When gamma-MnS (P63mc) is calculated with SevenNet-0 (machine-learned potential) (remark: not the ground state), the volume per atom is 22.6 A^3/atom. Experimentally, MnS (F-43m) has a volume of 21.95 Å³/atom (diffraction). When Pd6AuPt (P4/mmm) is calculated with r2SCAN+SOC, the volume per atom is 15.2 A^3/atom. We ran DFT (r2SCAN) on Y3CuAg2Al3 (P-62m) and found that its volume per atom is 20.5 A^3/atom. When Li5PO (P4/mmm) is calculated with MACE-MPA-0 (machine-learned potential), the volume per atom is 11.2 A^3/atom.